{"compound": "KO", "space_group": "Cmce", "system": "-0.75% uniaxial strain along [100]", "method": "mBJ", "hole mass (harmonic mean over directions) [m_e]": 7.672}
{"compound": "cubic Kr", "space_group": "Fm-3m", "system": "+2% biaxial strain in the (111) plane", "measured": "unstrained Kr (solid, Fm-3m): band gap = 11.7 eV (20 K, optical absorption)", "method": "DFT (LDA)", "calculated smallest direct gap [eV]": 6.765}
{"compound": "tetragonal N1 O2 Pb1 Ta1", "space_group": "P4/mmm", "method": "DFT (r2SCAN)", "lattice constant a [Å]": 4.019, "lattice constant c [Å]": 4.139, "density [g/cm³]": 10.79, "mean distance to the nearest neighbour [Å]": 2.188}
{"compound": "PuIn2", "space_group": "Fd-3m", "method": "DFT (r2SCAN)", "largest spin moment on one atom [μB]": 5.541, "Poisson's ratio (Hill average)": 0.267, "longitudinal speed of sound in a polycrystal [km/s]": 3.193, "transverse speed of sound in a polycrystal [km/s]": 1.801, "elastic Debye temperature [K]": 202.2}
{"compound": "Hg2BeTe3", "space_group": "P-3m1", "method": "DFT (r2SCAN)", "formation energy [eV/atom]": 0.03}
{"compound": "rhombohedral Bi1 K1 S1 Te1", "space_group": "R3m", "system": "R3m order with 50% unlike pairs", "method": "DFT (r2SCAN)", "volume [Å³/atom]": 32.0}
{"compound": "tetragonal Al1 In1 Se2", "space_group": "P4/mmm", "method": "PET-OMat-S (machine-learned potential)", "shear modulus (Hill average) [GPa]": 19.38, "Young's modulus (Hill average) [GPa]": 50.85, "elastic constant C11 [GPa]": 71.04, "elastic constant C12 [GPa]": 35.81, "elastic constant C13 [GPa]": 29.25, "elastic constant C33 [GPa]": 75.34}
{"compound": "NaLiB2C2", "space_group": "P-6m2", "system": "+1% uniaxial strain along [0001]", "method": "DFT (r2SCAN)", "mean electron effective mass [m_e]": 0.36}
{"compound": "wurtzite ZnTe", "space_group": "P6_3mc", "measured": "ZnTe (P63mc): band gap = 2.3 eV (nanostructure, micro-photoluminescence of single nanowires at room temperature)", "method": "hybrid DFT (HSE06)", "calculated band gap [eV]": 2.18}
{"compound": "trigonal S2 Se4 Sn3", "space_group": "P3m1", "method": "PBE0", "calculated band gap [eV]": 1.92}
{"compound": "orthorhombic Co2 Mn1 Ru3", "space_group": "Amm2", "method": "mTASK", "density of states within about 0.2 eV of the Fermi level [states/eV per atom]": 1.042}
{"compound": "tetragonal Fe2 Mn1 Pd5 Pt2", "space_group": "P4mm", "system": "-0.8% biaxial strain in the (001) plane", "method": "DFT-PBEsol", "net magnetic moment [μB/atom]": 1.16}